{"formula": "Ga2AlP2Sb", "sg": "P3m1", "xc": "PBEsol", "minimum optical phonon frequency ω_min at the Γ point (imaginary modes negative) [cm-1]": 50.63, "direction-averaged lattice contribution to the thermal conductivity at 300 K [W m⁻¹ K⁻¹]": 18.86, "in-plane (⊥ c) lattice thermal conductivity at 300 K [W m⁻¹ K⁻¹]": 22.10, "c-axis κ_lat at 300 K [W m⁻¹ K⁻¹]": 12.40, "mean κ_lat of the monoisotopic crystal at T = 300 K [W m⁻¹ K⁻¹]": 19.20}
{"formula": "AgIrS2", "sg": "R-3m", "xc": "r²SCAN", "ΔEf [eV per atom]": -0.3}
{"formula": "TiCuAl2", "sg": "P4/mmm", "xc": "PET-OMAD-S (machine-learned potential)", "remark": "without LO-TO splitting", "highest optical phonon frequency at Γ [cm-1]": 363}
{"formula": "hexagonal Na3Sb", "sg": "P63/mmc", "case": "at 8 GPa", "xc": "PBEsol", "remark": "without LO-TO splitting", "highest optical phonon frequency at Γ [cm-1]": 264}
{"formula": "VGe", "sg": "P213", "xc": "HSE06", "mean atomic volume [Å³ per atom]": 14}
{"formula": "wurtzite BeO", "xc": "PET-OMAD-S (machine-learned potential)", "elastic constant C44 [GPa]": 121.8, "νH": 0.222, "longitudinal wave velocity of the polycrystalline aggregate [km s⁻¹]": 11.52, "transverse elastic wave velocity in the polycrystal [km s⁻¹]": 6.889, "ΘD (elastic) [K]": 1193, "measured": "C44 147.7 GPa (single crystal, 300 K), Poisson's ratio 0.26 (hexagonal, ceramic, 99.5% pure), longitudinal speed of sound 11.54 km/s (ceramic, 5.6% voids), transverse speed of sound 7.345 km/s (bromellite, polycrystal, 298 K, ultrasonic interferometry), Debye temperature 1173 K"}
{"formula": "cubic MgSiO3 perovskite", "xc": "MS-PBEl", "mean atomic volume [Å³ per atom]": 9, "measured": "MgSiO3 (Pbca): volume 10.41 Å³/atom (diffraction)"}
{"formula": "AlRh2NiC", "sg": "P4/mmm", "xc": "HISS", "DOS within ~0.2 eV of EF [states/eV per atom]": 0.217, "modulus of rigidity (Hill average) [GPa]": 82.72, "E_VRH [GPa]": 224.1, "elastic constant C11 [GPa]": 488.7, "elastic constant C12 [GPa]": 182.9, "elastic constant C13 [GPa]": 147.2}
{"formula": "Zr3Si4C7", "sg": "R3m", "xc": "r²SCAN", "ΔEf [eV per atom]": -0.1}
{"formula": "Ba3Sc2ZrO9", "sg": "P-3m1", "case": "biaxial ε∥ = +3%, (11-20) plane", "xc": "PBEsol", "remark": "without LO-TO splitting", "highest optical phonon frequency at Γ [cm-1]": 678}
{"formula": "VSe", "sg": "P63/mmc", "case": "-2.4% equibiaxial strain in (0001), other strain components zero", "xc": "HSE06", "remark": "not the ground state", "largest local magnetic moment (spin contribution) [μB]": 2.710, "elastic strain energy [meV atom⁻¹]": 13.94, "mean in-plane normal stress in the tension-positive convention [GPa]": -5.039}
{"formula": "HfV4W", "sg": "F-43m", "case": "at the lattice parameters of TiV4W", "xc": "LDA", "DOS within ~0.2 eV of EF [states/eV per atom]": 1.437}
{"formula": "Ta4NbW", "sg": "C2/m", "xc": "PET-OMAD-S (machine-learned potential)", "minimum optical phonon frequency ω_min at the Γ point (imaginary modes negative) [cm-1]": 94.17}
{"formula": "marcasite FeS2", "sg": "Pnnm", "case": "at 2 GPa", "xc": "PET-OMAD-S (machine-learned potential)", "remark": "without LO-TO splitting", "highest optical phonon frequency at Γ [cm-1]": 465, "measured": "FeS2 (Pnnm) at ambient pressure: highest zone-centre phonon 455 cm⁻¹ (Raman scattering)"}
{"formula": "InB4P3As2", "sg": "Imm2", "xc": "HSE06", "calculated band gap Eg [eV]": 0.7}
{"formula": "SrInS2Cl", "sg": "C2/m", "xc": "PBEsol", "remark": "without LO-TO splitting", "highest optical phonon frequency at Γ [cm-1]": 303}
{"formula": "RbCdP", "sg": "P4/nmm", "xc": "PBEsol", "ΔEf [eV per atom]": -0.3}
{"formula": "Heusler YAu2In", "sg": "Fm-3m", "xc": "SCAN", "DOS within ~0.2 eV of EF [states/eV per atom]": 0.397}
{"formula": "Cr2InGaO6", "sg": "Pm", "xc": "HSE06", "remark": "doubtful: the cells may differ in a second way, such as a distortion that only some of them made, so their differences needn't come from the stated change", "minimum optical phonon frequency ω_min at the Γ point (imaginary modes negative) [cm-1]": 102.8}
{"formula": "Ti3Pd5", "sg": "P4/mmm", "case": "+1.5% biaxial strain in the (001) plane", "xc": "MACE-MPA-0 (machine-learned potential)", "mean atomic volume [Å³ per atom]": 16}
{"formula": "LaAu2ZnSi", "sg": "I-4m2", "case": "at the lattice parameters of LaAu2ZnAl", "xc": "HSE06", "calculated band gap Eg [eV]": 0.0}
{"formula": "Sc2S", "sg": "P4/nmm", "case": "biaxial ε∥ = +0.75%, (100) plane", "xc": "HSE06", "DOS within ~0.2 eV of EF [states/eV per atom]": 0.544, "elastic strain energy [meV atom⁻¹]": 0.864, "mean in-plane normal stress in the tension-positive convention [GPa]": 0.964}
{"formula": "NbPtNi4", "sg": "F-43m", "xc": "AM05", "ΔEf [eV per atom]": -0.4}
{"formula": "BeZn3STe3", "sg": "R3m", "xc": "r²SCAN", "mass per unit volume [g/cm³]": 5.224, "average nearest-neighbor distance ⟨dNN⟩ [Å]": 2.379, "cell parameter a [Å]": 8.249, "c [Å]": 10.03, "average distance from the Be site to its 4 nearest neighbors [Å]": 2.404}
{"formula": "NaLi5H4At2", "sg": "C222", "xc": "PBEsol", "remark": "doubtful: two programs disagree under PBEsol", "static εr": 22}
{"formula": "CaMn2Bi2", "sg": "P-3m1", "xc": "PBEsol", "remark": "not the ground state", "minimum optical phonon frequency ω_min at the Γ point (imaginary modes negative) [cm-1]": 36.90}
{"formula": "rock-salt CdS", "sg": "Fm-3m", "case": "+0.5% uniaxial strain along [110]", "xc": "HSE06", "calculated smallest direct gap [eV]": 2.698, "measured": "unstrained CdS (P63mc): band gap 2.42 eV (bulk)"}
{"formula": "Pb2HfTiO6", "sg": "Imm2", "case": "at 4 GPa", "xc": "HISS+SOC", "remark": "without LO-TO splitting", "highest optical phonon frequency at Γ [cm-1]": 867}
{"formula": "CdGeN2", "sg": "I-42d", "case": "biaxial ε∥ = -0.8%, (001) plane", "xc": "GLLB-SC", "calculated band gap Eg [eV]": 1.8}
{"formula": "YZnGa", "sg": "P63mc", "case": "at 4 GPa", "xc": "PBEsol", "DOS within ~0.2 eV of EF [states/eV per atom]": 0.169}
{"formula": "HfSi2", "sg": "P6222", "case": "on the lattice of VSi2", "xc": "r2SCAN+rVV10", "calculated band gap Eg [eV]": 0.0, "measured": "unstrained HfSi2 (Cmcm): band gap 0 eV (metallic, no gap)"}
{"formula": "CaPdN", "sg": "P42/mmc", "xc": "HSE06", "DOS within ~0.2 eV of EF [states/eV per atom]": 0.357}